Simulation summary

Crystal	Space group	System	Theory	Remark	Result	observed
CrFO$_4$Y	#12	neutral vacancy on the Cr sublattice, 28 atoms per supercell	DFT (LDA)	-	calculated maximum bandgap in the neighbourhood of the Fermi energy 1.536 eV; calculated energy gap between occupied and unoccupied states 0.306 eV	-
Al$_2$InP$_3$	#146	-	hybrid DFT (HSE06)	-	calculated maximum bandgap in the neighbourhood of the Fermi energy 2.445 eV; calculated energy gap between occupied and unoccupied states 2.445 eV	-
Pb$_7$S$_3$Se$_4$	#12	neutral vacancy on the Pb sublattice (next to 2 S and 4 Se), 28 atoms per supercell	hybrid DFT (HSE06)	-	calculated maximum bandgap in the neighbourhood of the Fermi energy 0.997 eV; calculated energy gap between occupied and unoccupied states 0.000 eV	-
ScMnO3	P21/c	S substituting for O (site 1 of 3), 1 in 24	MS-B86bl	not the ground state	calculated maximum bandgap in the neighbourhood of the Fermi energy 0.852 eV; calculated energy gap between occupied and unoccupied states 0.852 eV	-
F$_3$PS$_4$Sn$_3$	#146	neutral vacancy on the S sublattice (site 2 of 2), 33 atoms per supercell	BEEF-vdW	-	calculated maximum bandgap in the neighbourhood of the Fermi energy 2.176 eV; calculated energy gap between occupied and unoccupied states 2.176 eV	-
ordered Ga$_{0.4}$Al$_{0.6}$As$_{0.2}$Sb$_{0.8}$	#1	-	hybrid DFT (HSE06)	-	calculated maximum bandgap in the neighbourhood of the Fermi energy 1.109 eV; calculated energy gap between occupied and unoccupied states 1.109 eV	-
As$_4$BeSn$_2$Zn	#82	-	hybrid DFT (HSE06)	-	calculated maximum bandgap in the neighbourhood of the Fermi energy 1.158 eV; calculated energy gap between occupied and unoccupied states 1.158 eV	-
Cd2HgZnS4	Pmm2	neutral Zn-on-Cd antisite, 32-atom cell	HISS+SOC	-	calculated maximum bandgap in the neighbourhood of the Fermi energy 2.166 eV; calculated energy gap between occupied and unoccupied states 2.166 eV	-
Cl$_5$CoTl$_3$	#140	-	hybrid DFT (HSE06)	-	calculated maximum bandgap in the neighbourhood of the Fermi energy 3.623 eV; calculated energy gap between occupied and unoccupied states 3.623 eV; maximum local spin moment 2.635 μB	-
hexagonal H$_3$LaO$_3$	#176	neutral vacancy on the O sublattice, 28 atoms per supercell	DFT-PBEsol	-	calculated maximum bandgap in the neighbourhood of the Fermi energy 3.518 eV; calculated energy gap between occupied and unoccupied states 3.518 eV	-
MnO$_6$WZn$_2$	#146	neutral interstitial F atom, 40 atoms per supercell	WC	not the ground state; doubtful	calculated maximum bandgap in the neighbourhood of the Fermi energy 0.434 eV	-
MgTl₂SiTe₄	I-42m	neutral vacant Si site, 32 atoms per supercell	GW (G0W0@r2SCAN)	-	calculated maximum bandgap in the neighbourhood of the Fermi energy 1.145 eV; calculated energy gap between occupied and unoccupied states 1.145 eV	-
ordered Sn$_{0.5}$Ge$_2$Si$_{0.5}$N$_4$	#216	neutral vacancy on the N sublattice (next to 3 Ge and 1 Sn), 28 atoms per supercell	hybrid DFT (HSE06)	-	calculated maximum bandgap in the neighbourhood of the Fermi energy 2.144 eV; calculated energy gap between occupied and unoccupied states 0.000 eV	-
clinopyroxene magnesium metagermanate	#15	-	hybrid DFT (HSE06)	-	calculated maximum bandgap in the neighbourhood of the Fermi energy 4.589 eV; calculated energy gap between occupied and unoccupied states 4.589 eV	MgGeO3 (Pbca): optical gap 5.68 eV (polycrystal, 295 K, diffuse reflectance)
BiSbTe	#62	neutral vacancy on the Sb sublattice, 24 atoms per supercell	hybrid DFT (HSE06)	-	calculated maximum bandgap in the neighbourhood of the Fermi energy 0.461 eV; calculated energy gap between occupied and unoccupied states 0.000 eV	-
wolframite-type nickel tungsten oxide	-	Al at the W position, doped with 12.5% aluminum	hybrid DFT (HSE06)	not the ground state	calculated maximum bandgap in the neighbourhood of the Fermi energy 1.479 eV; calculated energy gap between occupied and unoccupied states 0.129 eV; net spin magnetisation per cell 13 μB; maximum local spin moment 1.696 μB	NiWO4 (P2/c): optical gap 3.0 eV (from a Tauc plot that assumes an indirect gap, at room temperature, by optical absorption, on a platelet of compacted powder)
Cs2KCrBr6	Fm-3m	-	DD-RSH-CAM	-	calculated maximum bandgap in the neighbourhood of the Fermi energy 4.911 eV; calculated energy gap between occupied and unoccupied states 4.911 eV; maximum local spin moment 3.029 μB	-
Al$_2$BiO$_8$Sb	#65	Si at the Al position, sublattice concentration 1/4	LAK	-	calculated maximum bandgap in the neighbourhood of the Fermi energy 1.748 eV; calculated energy gap between occupied and unoccupied states 0.000 eV	-
ordered In$_{0.25}$Ga$_{0.75}$N	#115	-	hybrid DFT (HSE06)	-	calculated maximum bandgap in the neighbourhood of the Fermi energy 2.054 eV; calculated energy gap between occupied and unoccupied states 2.054 eV	In0.25Ga0.75N (alloy, wurtzite, P63mc): band gap 2.71 eV (film, spectroscopic ellipsometry)
AsCl$_2$Hg$_2$	#12	neutral vacancy on the Hg sublattice (next to 1 As and 1 Cl), 40 atoms per supercell	hybrid DFT (HSE06)	-	calculated maximum bandgap in the neighbourhood of the Fermi energy 1.415 eV; calculated energy gap between occupied and unoccupied states 0.534 eV	-
ordered CdSe$_{0.75}$Te$_{0.25}$	#38	-	hybrid DFT (HSE06)	-	calculated maximum bandgap in the neighbourhood of the Fermi energy 1.152 eV; calculated energy gap between occupied and unoccupied states 1.152 eV	-
zircon-type lutetium vanadate	#141	H at the O position, sublattice concentration 1/24	RS-DDH	-	calculated maximum bandgap in the neighbourhood of the Fermi energy 3.023 eV; calculated energy gap between occupied and unoccupied states 3.023 eV; net spin magnetisation per cell 1 μB; maximum local spin moment 0.720 μB	undoped LuVO4 (I41/amd): band gap 3.87 eV (luminescence excitation spectra)
Ba$_2$O$_3$Zn	#15	Fe at the Zn position, sublattice concentration 1/4	HISS	-	calculated maximum bandgap in the neighbourhood of the Fermi energy 3.483 eV; calculated energy gap between occupied and unoccupied states 3.483 eV; net spin magnetisation per cell 4 μB; maximum local spin moment 3.413 μB	-
chalcopyrite BCuSe$_2$	-	-	r2SCAN0	-	calculated maximum bandgap in the neighbourhood of the Fermi energy 3.222 eV; calculated energy gap between occupied and unoccupied states 3.222 eV	-